Calculated properties

Compound, Space group, System, Theory, Result
hexagonal Hf6RuSb2, #189, -, r²SCAN, incompressibility 133 GPa
orthorhombic NaRuO3, #62, -, r²SCAN, equilibrium crystal shape (ECS) elongation 1.01; equilibrium crystal shape (ECS) flatness 1.1; area fraction of the dominant facet family in the Wulff shape 26 %; surface energy weighted by Wulff facet area fractions 1.07 J/m^2; energy of formation of a 5 nm nanocrystal -1.289 eV per atom; Wadell sphericity of the Wulff polyhedron 0.94
orthorhombic Zr3NiSi3, #63, -, r²SCAN, incompressibility 159 GPa
orthorhombic CaMgSiS4, #62, -, an estimate of Ce³⁺'s light (r²SCAN+U ΔSCF and a learned potential's force constants), estimated Ce³⁺ Stokes shift 0.23 eV; estimated bandwidth of each component of the Ce³⁺ emission doublet at 300 K 189 meV
triclinic Ra2Hf6N9, #2, (100) slab, r²SCAN, surface energy γ 0.25 J/m^2
triclinic Bi4Nb10TcTeO36, #1, -, r²SCAN, formation energy -2.39 eV per atom
hexagonal Be3WN4, #186, -, G0W0 with spin-orbit coupling, theoretical E_g 4.58 eV
hexagonal Ca3BiI3, #194, -, r²SCAN+rVV10, magnetic moment 0.00 Bohr magnetons per atom
Zr2Ir, I4/mcm, (101) surface, r²SCAN, electron work function 3.75 eV
orthorhombic Sr2BeTiO5, #74, -, HSE, theoretical E_g 3.08 eV
monoclinic RaHfSe3, #12, -, r²SCAN, r2SCAN high-frequency relative permittivity 9.03
orthorhombic ordered In0.5Ga0.5Te, #58, -, HSE, theoretical minimum vertical gap between the valence and conduction bands 1.41 eV; theoretical E_gap with SO coupling 1.26 eV; density 5.06 g/cm3; energy relative to competing phases 15 meV atom⁻¹
hexagonal TaPtAl, #194, -, r²SCAN, formation energy -0.69 eV per atom
Cd2InGaGe2N6, P21, -, DD-r²SCANH with spin-orbit coupling, theoretical E_g 1.97 eV
triclinic Bi6CdO4(PO4)4, #2, -, r²SCAN, incompressibility 69 GPa
orthorhombic Ni5Pt3, #71, -, r²SCAN, magnetic moment 0.67 Bohr magnetons per atom
LiSr2Mg2GaN4, P21/m, -, HSE, theoretical minimum vertical gap between the valence and conduction bands 2.99 eV; theoretical E_gap with SO coupling 2.97 eV
tetragonal Cu2MgGeTe4, #121, -, HSE06 with spin-orbit coupling, theoretical E_g 0.67 eV
Ba3H2Si2O6, R-3m, (01-15) surface, band alignment in G0W0 (on r²SCAN's bands), G₀W₀ ionization energy (IE) of the lowest-energy facet 7.24 eV; G0W0 electron affinity of the most stable surface 0.24 eV
Sr4SiTeSe, I212121, -, HSE, theoretical E_g 1.35 eV
rhombohedral Mg3Ta8Os3Ir5Al3Sn5, #160, -, r²SCAN, magnetic moment 0.00 Bohr magnetons per atom
monoclinic BeAl2SiP4, #7, carriers: holes, "a thermal average over PBEsol's bands (fitted to HSE06's, with spin-orbit coupling)", "m*_h,cond (HSE06 bands) 0.796 m0"
hexagonal MgW2CN2, #194, -, r²SCAN, elastic shear modulus 234 GPa; Young's modulus E 562 GPa
cubic yttrium orthoaluminate (YAlO3), #206, H interstitial (H_{i}), r²SCAN, E_b of one added H atom -2.67 eV; relaxation volume of one H interstitial 5.1 Å^3; change in total magnetization of the cell upon insertion of one H atom 1 Bohr magnetons
trigonal Ti8CdB14Sb, #156, -, r²SCAN, magnetic moment 0.00 Bohr magnetons per atom
orthorhombic scandium oxyiodide (ScOI), #59, -, rev-vdW-DF2, atomic volume 23.0 Å³ per atom
PdPtInPb, Cmcm, -, r²SCAN, elastic shear modulus 29 GPa; Young's modulus E 81 GPa
hexagonal YCu4Be, #187, -, r²SCAN, theoretical E_g 0.00 eV
monoclinic K3NaZn12O14, #6, Li substituting for Zn (LiZn), "the study of a defect (r²SCAN+rVV10, against HSE06's band edges, with one trapped carrier's self-interaction removed)", dopant formation energy ΔE_f at E_F = E_VBM + E_g/2 0.29 eV
anatase-type zirconia, #141, He interstitial (He_{i}), r²SCAN, change in total magnetization of the cell upon insertion of one He atom 0.00 Bohr magnetons
tetragonal YBiO3, #129, -, r²SCAN, incompressibility 52 GPa
GeO2, I41/amd, Ga on Ge's site, "the study of a defect (r²SCAN, against HSE06's band edges, with one trapped carrier's self-interaction removed)", ΔH_f of the defect at E_F = E_VBM + E_g/2 in its most favorable growth limit 1.17 eV